First-principles data

## sphalerite-type cadmium(II) selenide, In(Cd) defect, 1 out of 16
GGA-PBEsol results
theoretical largest eigenvalue gap in the neighborhood of the Fermi level: 0.350 eV
theoretical HOMO-LUMO gap: 0.000 eV
measured: undoped CdSe (zincblende, F-43m): band gap 1.7 eV (300 K)

## Sc₅In₂AlN₈ [#21], O(N) defect (next to 1 Al, 1 In and 4 Sc), 1 out of 16
LDA results
theoretical largest eigenvalue gap in the neighborhood of the Fermi level: 0.812 eV
theoretical HOMO-LUMO gap: 0.000 eV

## Fr₂NaTlF₆ [#225], Vac(Tl)⁰ defect, 40 atoms/cell
r²SCAN results
theoretical largest eigenvalue gap in the neighborhood of the Fermi level: 4.311 eV

## spinel Lu₂MnSe₄
RS-DDH results
theoretical largest eigenvalue gap in the neighborhood of the Fermi level: 1.498 eV
theoretical HOMO-LUMO gap: 1.498 eV
maximum local spin moment: 4.432 Bohr magnetons

## InGa3As4 [Pmm2], neutral As-on-In antisite, 32-atom cell
GW (G0W0@r2SCAN) results
theoretical largest eigenvalue gap in the neighborhood of the Fermi level: 0.551 eV
theoretical HOMO-LUMO gap: 0.551 eV
measured: In0.25Ga0.75As (alloy, F-43m): band gap 1.18 eV (film, strained on GaAs, optical measurement)

## MgCd3Se2Te2 [Cmm2]
DD-r2SCANH results
theoretical largest eigenvalue gap in the neighborhood of the Fermi level: 2.144 eV
theoretical HOMO-LUMO gap: 2.144 eV

## Ga₂Te₅ (digallium pentatelluride) [#87]
HSEsol results
theoretical largest eigenvalue gap in the neighborhood of the Fermi level: 1.568 eV
theoretical HOMO-LUMO gap: 1.568 eV
measured: Ga2Te5 (I4/m): smallest direct gap 1.36 eV (film, optical absorption corrected for scattering)

## KTe3O6F [R-3]
RS-DDH results
theoretical largest eigenvalue gap in the neighborhood of the Fermi level: 5.276 eV
theoretical HOMO-LUMO gap: 5.276 eV